Simulation summary

PtCaSi₃ in I4mm, #107 | HSE06 hybrid DFT (remark: doubtful: it includes the strain energy of another functional's geometry) | E_form -0.7 eV per atom
ordered Ga₀.₅Al₀.₅N in P4/mmm, #123 | optB88-vdW | atomic volume 9 Å^3/atom
TiTa₂B₆ in P6/mmm, #191 | rev-vdW-DF2 | DOS within ~0.2 eV of EF 0.258 states/eV per atom
Ga₂InSc₆S₃ in C2/m, #12 | MACE-MPA-0 (machine-learned potential) | atomic volume 20 Å^3/atom
SnV₂ in I4/mmm, #139 | r2SCAN meta-GGA | DOS within ~0.2 eV of EF 0.637 states/eV per atom | average Fermi velocity 3.373 10⁵ m/s
Ba₂NF in R-3m, #166, at 6 GPa | DFT (PBEsol) (remark: without LO-TO splitting) | highest phonon wavenumber at q = 0 (without LO–TO splitting) 415 cm-1
NiTi₃ in P4/mmm, #123 | HSE06 hybrid DFT (remark: without LO-TO splitting) | highest phonon wavenumber at q = 0 (without LO–TO splitting) 276 cm-1
Cu7Ag in Fm-3m | MACE-MPA-0 (machine-learned potential) | bulk modulus 124 GPa
ordered AlI₀.₅Cl₀.₅Br₂ in P1, #1 | PET-OMat-S+D3(BJ) (machine-learned potential) | GH 9.89 GPa | E_VRH 24.92 GPa | Voigt-Reuss-Hill Poisson ratio ν_VRH 0.260
ordered AlTlS₀.₅Se₁.₅ in P3m1, #156, (0001) plane strained biaxially by -1% | r2SCAN meta-GGA | lattice parameter a 3.687 Å | length of lattice vector c 15.46 Å | density 6.674 g/cm^3 | average nearest-neighbor distance 2.710 Å | shortest Se–neighbor distance in the first coordination shell 2.551 Å | distance from selenium to the furthest atom in its first coordination sphere 2.561 Å
stannite-type CdCu₂SiTe₄, uniaxial strain ∥ [100]: -3% | PET-MAD-S 1.6 (machine-learned potential) (remark: without LO-TO splitting) | highest phonon wavenumber at q = 0 (without LO–TO splitting) 347 cm-1
CClN in Pmmn, at 6 GPa | DFT-LDA (remark: without LO-TO splitting) | highest phonon wavenumber at q = 0 (without LO–TO splitting) 2256 cm-1 [lab value: CClN (Pmmn) at ambient pressure: highest zone-centre phonon = 2210 cm⁻¹ (polycrystal, 78 K, Raman)]
ordered W₁.₅Mo₀.₅Ru in P4/mmm, #123 | HSE12s | DOS within ~0.2 eV of EF 0.733 states/eV per atom
Hf₂S in P6₃/mmc, #194, (10-10) plane strained biaxially by -1.2% | DFT (PBEsol) (remark: without LO-TO splitting) | highest phonon wavenumber at q = 0 (without LO–TO splitting) 336 cm-1
RbCs₃TeHI in I4mm, #107 | r²SCAN+D3(BJ) | calculated bandgap energy 2.5 eV
InZnNb₄Hf₄ in Cmmm, #65 | rev-vdW-DF2 | E_form -0.1 eV per atom
Ir2Au in I4/mmm, on the lattice of Ir2Pt | r2SCAN meta-GGA | DOS within ~0.2 eV of EF 0.963 states/eV per atom | average Fermi velocity 4.184 10⁵ m/s | Drude ħω_p (rms average over x, y and z) 6.287 eV | Drude ħω_p (ab-plane component) 6.252 eV | Drude plasma energy ħω_p along the c axis 6.358 eV | direction-averaged ρλ 6.493 10⁻¹⁶ Ω m²
V₄N₃ in I4/mmm, #139 | optB88-vdW | atomic volume 10 Å^3/atom
TaVAsP in Imm2 | rSCAN | E_form -0.8 eV per atom
TiAl₄O₈ in C2/m, #12 | r2SCAN meta-GGA | lattice parameter a 11.72 Å | unit-cell parameter b 2.935 Å | length of lattice vector c 9.248 Å | density 3.565 g/cm^3 | average nearest-neighbor distance 1.806 Å | conventional unit cell angle β 123.8 degrees
CuCo₂Hf₃ in P4/mmm, #123 | DFT (PBEsol) | E_form -0.3 eV per atom
Ca2AgAl7 in P4mm | PET-OMAD-S (machine-learned potential) | E_form -0.2 eV per atom
PbTa₂ in I4/mmm, #139 | optB88-vdW | C13 93.23 GPa | C33 192.8 GPa | C44 78.62 GPa | Voigt-Reuss-Hill Poisson ratio ν_VRH 0.289 | vL (polycrystal) 3.849 km/s | vt (polycrystal) 2.097 km/s
SnCr₂NiO₆ in R3, #146 | AM05 | hole eff. mass (directional harmonic avg.) 3.433 m₀ | maximum local spin moment 2.864 μ_B
Li3SbSe2Te2 in Cmm2 | r2SCAN meta-GGA | electron effective mass m* 0.48 m₀
C49 TiSi₂ in Cmcm, #63, (100) plane strained biaxially by +2% | r2SCAN meta-GGA | DOS within ~0.2 eV of EF 0.252 states/eV per atom | strain energy per atom 9.281 meV/atom | mean in-plane stress (negative in compression) 5.117 GPa
AlMo₃ in Immm, #71 | HSE06 hybrid DFT | atomic volume 15 Å^3/atom
TlLi₂AsBr₆ in R-3, #148 | r²SCAN+SOC | electron effective mass m* 0.63 m₀
ordered Hf₀.₅Zr₁.₅Pd in P4mm, #99, at 2 GPa | DFT (PBEsol) | DOS within ~0.2 eV of EF 0.666 states/eV per atom
ZrHf₅O₃ in P31m, #157 | r2SCAN meta-GGA (remark: without LO-TO splitting) | highest phonon wavenumber at q = 0 (without LO–TO splitting) 416 cm-1
IrTi₆Sb in Pm-3, #200 | PET-OMat-S (machine-learned potential) | E_form -0.5 eV per atom
TaAl₃O₇ in C222₁, #20 | HSEsol (remark: without LO-TO splitting) | highest phonon wavenumber at q = 0 (without LO–TO splitting) 1000 cm-1